r2SCAN+rVV10 predicts that the Be_Ge defect in hexagonal GeMn3 [P63/mmc] (1 in every 6 substituted) has a N(E) within ~0.4 eV of EF of 0.660 states/eV per atom, an electron spin polarization in an energy window around EF of -33.05 %, a total spin magnetic moment of the cell of 59.63 μB and a maximum atom-resolved spin moment of 3.432 μB. r2SCAN+rVV10 gives the Cd_Al defect in Al2CTa3 [P4132] (1 in every 8 substituted) a calculated energy of the lowest unoccupied state relative to the highest occupied state of 0.000 eV. PET-OMat-S (machine-learned potential) predicts that Au2BiNi6SbSn4 [P1] has a GH of 36.45 GPa, a Young's modulus (Voigt–Reuss–Hill average) of 97.68 GPa, a highest Γ-point phonon frequency of the simulation cell of 237.0 cm-1, an enthalpy of mixing ΔH_mix from the Cm end members Ni3AuSn2Sb and Ni3AuSn2Bi of 0.648 meV/atom, a νH of 0.340 and an isotropic aggregate VP of 3.835 km s⁻¹. LDA gives a neutral S vacancy (site 1 of 3) in Mo2S3Te [P2/m] (24-atom cell, from the pure elements) (remark: doubtful: it includes the strain energy of another functional's geometry) a formation energy of 3.9 eV. HSE06 predicts that the (010) surface of Ag7Zn2Ga2 [Imm2] (17.6 Å film) has a N(E) within ~0.2 eV of EF of 0.243 states/eV per atom. r2SCAN predicts that In3Se4 [P-43m] has a ΔEf of -0.6 eV atom⁻¹. rev-vdW-DF2 predicts that the Mn_Pt defect (site 1 of 4) in NbPt3 [P21/m] (with 8.33% manganese) has a N(E) within ~0.4 eV of EF of 0.576 states/eV per atom, an electron spin polarization in an energy window around EF of -14.68 %, a total spin magnetic moment of the cell of 3.213 μB and a maximum atom-resolved spin moment of 3.236 μB. PBEsol gives the neutral v_Cd defect (next to 3 S and 1 Se) in Cd3SSe2 [P63mc] (48-atom cell, μi = μi(pure element)) a formation energy of 3.6 eV. rSCAN predicts that the neutral Al_Hf defect in Al4HfTa [F-43m] (48-atom cell, μi = μi(pure element)) (remark: doubtful: it includes the strain energy of another functional's geometry) has a formation energy of 1.8 eV. PBEsol gives In3BP4 [Pmm2] an electron effective mass m* of 0.29 m_e. r2SCAN predicts that the (100) surface plane of AlCaPt2Si [P4/nmm] (8.3 Å thick layer) has an average nearest-neighbor distance of 2.550 Å, a film thickness t from the outermost nuclear positions of 6.530 Å and a minimum atomic pair distance r_min of 2.349 Å. vdW-DF2 gives the (10-10) surface plane of F2HLi [R-3m] (4.3 Å thick layer) a conduction band minimum below the vacuum level of 2.4 eV. PBEsol predicts that the (100) surface plane of BaBiGePt2 [P21/m] (4.8 Å thick layer) has a workfunction of 3.2 eV. PBEsol gives Hg2MgTe5Zn2 [Imm2] an incompressibility of 44 GPa. r2SCAN gives the (110) surface plane of C5NbTa2V2 [I4/mmm] (4.3 Å thick layer) a surface energy σ of 1.6 J m⁻². rVV10 predicts that Cd substituting for Mo in MoO3-II [P21/m] (1 in 8) has an energy of substitution of 10.3 eV. LDA gives the Ga_Si defect in IrNiSi [F-43m] (1 in every 8 substituted) (remark: doubtful: it includes the strain energy of another functional's geometry) an energy of substitution of 1.8 eV. As measured, AgGaS2 (I-42d) has a volume of 21.30 Å³/atom (diffraction). LDA gives chalcopyrite AgGaS2 [I-42d] an average volume per atom of 20 Å^3/atom. evGW0@r2SCAN gives a 2D form of Cl2PtS2 [C2/m] (2 ML) a calculated electronic band gap of 2.1 eV. r2SCAN predicts that In4SSeTe4 [Cm] has a N(E) within ~0.4 eV of EF of 0.198 states/eV per atom. PBEsol gives the (110) surface of Zr3In2Al [P4/mmm] (8.7 Å film) a workfunction of 3.9 eV. TASK predicts that Mg2BrI3 [Pm] has a harmonic mean of the directional hole effective masses of 0.791 m_e. DD-RSH-CAM gives the W_Ag defect in AgBC4N4 [P-43m] (1 in every 4 substituted) a calculated max. energy gap near EF of 3.362 eV, a total spin magnetic moment of the cell of 1 μB and a maximum atom-resolved spin moment of 0.213 μB. r2SCAN gives the (11-20) surface plane of Ge4PdPt2 [R-3m] (7.9 Å thick layer) a calculated electronic band gap of 0.0 eV.